DFT (r2SCAN) predicts that germanium-I has a calculated VBM–CBM gap of 0.4 eV.
PBE0@PBE predicts that InGaO$_{3}$ (space group P6$_{3}$/mmc) has a calculated VBM–CBM gap of 3.6 eV. Experiment gives InGaO3 (β-Ga2O3 type, C2/m) a band gap of 3.3 eV (approximate).
DFT (r2SCAN) predicts that molybdenum diphosphide (space group C2/m) (+2% uniaxial strain along [010]) has a calculated VBM–CBM gap of 0.0 eV. Experimentally, unstrained MoP2 (orthorhombic Cmc21) has a band gap of 0 eV (metallic, no gap).
DFT (PBEsol) gives MoRuSi (space group F-43m) a calculated VBM–CBM gap of 0.0 eV.
HSE06@PBE gives ordered Sn$_{1.5}$Ge$_{1.5}$N$_{4}$ (space group R3) a calculated VBM–CBM gap of 1.8 eV.
HSE06@PBE gives zinc-blende gallium mononitride (space group F-43m) (+2.25% uniaxial strain along [111]) a calculated VBM–CBM gap of 2.6 eV. Experimentally, unstrained GaN (zincblende, F-43m) has a band gap of 3.3 eV (0 K, direct).
HSE06@PBE gives Cs$_{2}$RbBr$_{3}$ (space group I4/mmm) a calculated VBM–CBM gap of 5.3 eV.
DFT (PBEsol) gives MgCd$_{2}$MnS$_{4}$ (space group Pm) (+1.8% shear strain between [100] and [001]) a calculated VBM–CBM gap of 0.9 eV.
DFT (r2SCAN) gives Na2O (space group Pnma) (+3% uniaxial strain along [100], other dimensions held) a calculated VBM–CBM gap of 2.6 eV.
GFN1-xTB (tight binding) gives ZrNbSe$_{4}$ (space group P-3m1) (remark: doubtful: it relaxed to a cell whose proportions differ from the given one's by over 8%) a calculated VBM–CBM gap of 0.0 eV.
RPBE predicts that HfVO4 (space group P-4m2) (on the lattice of HfSnO4) has a calculated VBM–CBM gap of 0.0 eV.
PBE0@PBE gives ZnI$_{2}$O$_{6}$ (space group P2$_{1}$) (+0.75% biaxial strain in the (001) plane) a calculated VBM–CBM gap of 5.5 eV. Measurements on unstrained ZnI2O6 (P21) find a band gap of 3.9 eV (powder, optical absorption edge).
GLLB-SC predicts that layered lithium cobalt dioxide (space group R-3m) (+4.5% uniaxial strain along [0001]) has a calculated VBM–CBM gap of 2.6 eV.
HSE06@PBE predicts that caesium hexafluorobismuthate (space group R-3) (+1% biaxial strain in the (0001) plane) has a calculated VBM–CBM gap of 5.1 eV.
hybrid DFT (HSE06) predicts that CaSnTi$_{2}$O$_{6}$ (space group Pmm2) has a calculated VBM–CBM gap of 3.0 eV.
hybrid DFT (HSE06) predicts that In$_{2}$SbI (space group P6$_{3}$mc) (+2% biaxial strain in the (0001) plane, other dimensions held) has a calculated VBM–CBM gap of 1.0 eV.